ilmenite-type LiNbO3, (0001) face, 14.2 Å thick film by LDA → electron affinity 3.1 eV; vs expt.: LiNbO3 (R3c): electron affinity = 1.5 eV
Sn2GeSe6 in C2/m, sheet, 1 layer by PBE+D3 → electron affinity 5.4 eV
In3Ga3S2Se4 in Cm by PBE+D3(BJ) → lattice constant a 16.28 Å, lattice constant b 3.835 Å, lattice constant c 11.99 Å, density 5.018 g/cm³, mean distance to the nearest neighbour 2.485 Å, β of the conventional cell 124.4 °
ordered Ge0.25Si0.75 in Cm by r2SCAN → bulk modulus 91 GPa
Fe2PtNi in Pmmm, (110) surface, 8.5 Å film by PBEsol → density of states within about 0.2 eV of the Fermi level 0.857 states/eV per atom, spin polarisation near the Fermi level -58.05 %, largest spin moment on one atom 2.891 μB
wolframite-type ScTaO4, (010) face, 11.4 Å thick film by PBE → ionization energy 7.0 eV
Pt6NiIrSi8 in Cm by r2SCAN → energy of formation -0.7 eV/atom
WRuO4 in Cmmm, (100) face, 10.2 Å thick film by PBE → density of states within about 0.2 eV of the Fermi level 0.673 states/eV per atom
O'3-NaNiO2 in C2/m by r2SCAN → density of states within about 0.4 eV of the Fermi level 0.098 states/eV per atom, spin polarisation near the Fermi level 98.89 %, largest spin moment on one atom 0.834 μB; vs expt.: ordered moment = 1 μB (monoclinic Jahn-Teller distorted layered structure, powder, for Ni, neutron diffraction)
HCaOCl in P63mc, P substituting for O, 25% P by PBEsol (remark: doubtful) → calculated widest gap near the Fermi level 1.007 eV
In2GaAs2Sb in P-3m1, neutral As vacancy, under -0.8% of biaxial strain in the (0001) plane (on the ordered crystal's own axes), 24-atom cell by PBE → density of states within about 0.4 eV of the Fermi level 0.422 states/eV per atom
oP10-FeB4, (010) face, 7.9 Å thick film by PBE (remark: doubtful) → surface energy 3.5 J/m2
rutile-type IrO2, (100) face, 9.0 Å thick film by PBE (remark: doubtful: it includes the strain energy of another functional's geometry) → surface energy 1.9 J/m2
ε-TiH2, (101) face, 12.7 Å thick film by r2SCAN → calculated band gap 0.0 eV; vs expt.: bulk TiH2 (phase not stated): band gap = 0 eV (a metal, no gap)
TiReFeCo in P4mm, (110) face, 6.2 Å thick film by LDA → work function 4.9 eV
Ga2NP in R3m by PBE (remark: doubtful) → density of states within about 0.4 eV of the Fermi level 0.064 states/eV per atom
Mo6InAs in Pm-3, neutral interstitial oxygen atom (O_i), supercell size: 32 atoms by PBE+U → density of states within about 0.4 eV of the Fermi level 0.552 states/eV per atom
Pd2HgCoO4 in C2/m, (100) face, 17.7 Å thick film by PBE → density of states within about 0.2 eV of the Fermi level 0.627 states/eV per atom
Zr3Se2S4 in P-1 by r2SCAN+rVV10 → calculated smallest direct gap 1.449 eV
Hf2ZrS3Se3 in Cm, freestanding sheet, 3L by PET-OMAD-S+D3(BJ) (machine-learned potential) → cleavage energy 0.7 J/m2
AlTaO4 in I4_1md, (110) face, 9.2 Å thick film by SevenNet-l3i5 (machine-learned potential) → surface energy 1.0 J/m2
Ir2ZnSi2 in P-3m1, (0001) face, 16.5 Å thick film by PBEsol → work function 5.1 eV
Au2InGa2 in P6_3/mmc, (0001) face, 12.8 Å thick film by r2SCAN → density of states within about 0.2 eV of the Fermi level 0.349 states/eV per atom
LiMnO2 in P2/c, cobalt atom occupying a manganese lattice site (CoMn), 1 out of 8 by revPBE → calculated gap between filled and empty levels 0.000 eV